DFT results

α-Fe2O5P by r²SCAN+U -> net magnetic moment μ 0.00 μB/atom
MgWO4 (magnesium tungsten oxide) (space group P-1) by r²SCAN -> modulus of rigidity 39 GPa, elastic modulus 97 GPa
TiO (titanium monoxide) (space group R-3) by r²SCAN -> net magnetic moment μ 0.17 μB/atom
ordered Mg0.8Cd0.2Te (space group I-4) by r²SCAN+rVV10 -> incompressibility 39 GPa
FeMnZr (space group Imma), (013) surface by r²SCAN -> work function 3.87 eV
NbO16Tl2V5 (space group P2_1/m) by r²SCAN -> crystallographic density D_x 4.90 g/cm^3, decomposition energy (negative if stable) 24 meV per atom, cohesive energy E_c 5.69 eV atom⁻¹
Cd6Sb2Te4Zn (space group C2) by r²SCAN+rVV10 -> crystallographic density D_x 5.90 g/cm^3, decomposition energy (negative if stable) 25 meV per atom, cohesive energy E_c 2.26 eV atom⁻¹
IrRuZn6 (space group Fm-3m) by r²SCAN -> E_form -0.18 eV atom⁻¹
GeMo2Nb2S8 (space group Cmce) by r²SCAN -> incompressibility 66 GPa
ordered Cd0.125Zn0.875P2 (space group C2) by r²SCAN+rVV10 -> E_form -0.29 eV atom⁻¹
CaMg4N4Zn (space group P-31m) by r²SCAN -> cell volume per atom 13.1 Å³/atom
Be8InMg7S16 (space group P2) by r²SCANh -> E_form -1.32 eV atom⁻¹
NScZr2 (space group R3m) by r²SCAN -> E_form -1.07 eV atom⁻¹
M'-type gadolinium tantalate by r²SCAN+rVV10 -> max. atomic moment 6.87 μB, saturation magnetization 0.00 T, magnetic energy difference ΔE = E_other − E_FM (lowest-energy other order) -1 meV per magnetic atom; vs lab value: GdTaO4 (C2/c): saturation moment per atom = 1.147 μB (powder, saturating magnetisation at 2 K and 9 T)
CaCoI4SbSc2 (space group R3m), compare: mixture by RPBE against the same mixture relaxed again -> ΔE_RPBE vs. competing-phase mixture -7 meV per atom
S7V4 (space group C2/m) by r²SCAN+rVV10 -> E_form -1.11 eV atom⁻¹
NaLa2Th2B (space group P-3m1) by r²SCAN (remark: the magnetic order is undecided) -> max. atomic moment 0.10 μB, saturation magnetization 0.05 T, spin polarization ratio at the Fermi energy (absolute value) 10 %
NaLiTe (space group Pnma), Sb on Te's site by r²SCAN+rVV10, against HSE06's band edges -> donor depth below E_c 2.88 eV, depth of the impurity acceptor level above the top of the valence band 1.06 eV, depth of the defect's deepest level from the nearer band edge 1.06 eV
N17Sc15 (space group I4mm) by r²SCAN+rVV10 -> incompressibility 186 GPa
InRhSn2 (space group Cmce) by r²SCAN -> modulus of rigidity 39 GPa, elastic modulus 99 GPa
ordered CdTe0.8Se0.2 (space group P3m1), (10-10) surface by r²SCAN+rVV10 -> E_surf 0.33 J/m^2
SiC (space group P-3m1) by HSE -> calculated minimum vertical gap between the valence and conduction bands 4.09 eV; vs lab value: SiC (3C, F-43m): smallest direct gap = 6.0 eV (298 K)
Hf2N2Th (space group R-3m), (01-12) surface by r²SCAN -> E_surf 1.74 J/m^2
B2BiO6Sc (space group R-3) by r²SCAN -> cell volume per atom 11.4 Å³/atom